We ran HSE06 on CH6ClNO (Pbcm, orthorhombic) and found that its calculated band gap is 6.91 eV.
We ran HSE06 on TlGaSiF6 (P3m1, trigonal) and found that its calculated band gap is 5.74 eV.
We ran r2SCAN on Mg14SiBi (P-6m2, hexagonal) and found that its calculated band gap is 0.00 eV.
We ran HSE06 on CaFeTaO5 (C2/c) and found that its calculated band gap is 4.29 eV.
We ran HSE06 on BaCdSiSe4 (Ama2, orthorhombic) and found that its calculated band gap is 3.04 eV.
We ran HSE06 on Cs2TlHCl6 (I4mm, tetragonal) and found that its calculated band gap is 3.22 eV.
When FeGeAsO (Pmc21, orthorhombic) is calculated with HSE06, the calculated band gap is 0.00 eV.
We ran HSE06 on cesium hexachloroprotactinate(IV) (P-3m1, trigonal) and found that its calculated band gap is 3.39 eV.
When CaGaSiH (P3m1, trigonal) is calculated with HSE06, the calculated band gap is 0.76 eV.
When CsLiHgS2 (Cmme) is calculated with HSE06, the calculated band gap is 3.49 eV.
We ran r2SCAN+rVV10 on Tl2ReOCl5 (I4mm) and found that its calculated band gap is 0.87 eV.
When Tl4PbI6 (Pbam) is calculated with HSE06, the calculated band gap is 2.81 eV. In the lab, it shows a band gap of 2.35 eV (295 K, optical absorption edge).